Formula & Symmetry & Theory & Length of lattice vector a [Å] & measured \\
\hline
cubic calcium fluoride CaF2 & Fm-3m, No. 225 & DFT (PBE) & 5.505 & a = 5.45 Å \\
Heusler Ni2TiGa & Fm-3m, No. 225 & PBE0 & 5.832 & a = 5.88 Å (diffraction) \\